Calculated properties

rock-salt CaSe (Fm-3m) / vdW-DF-cx (remark: without LO-TO splitting) / top zone-centre optical mode 184 1/cm [measured: highest zone-centre phonon 168 cm⁻¹ (single crystal, infrared reflection)]
SrFe12O19 (strontium hexaferrite) (P6_3/mmc) / r2SCAN+rVV10 (remark: without LO-TO splitting) / top zone-centre optical mode 708 1/cm [measured: SrFe12O19 (hexagonal M-type hexaferrite, P63/mmc): highest zone-centre phonon 734 cm⁻¹ (film, 300 K, Raman)]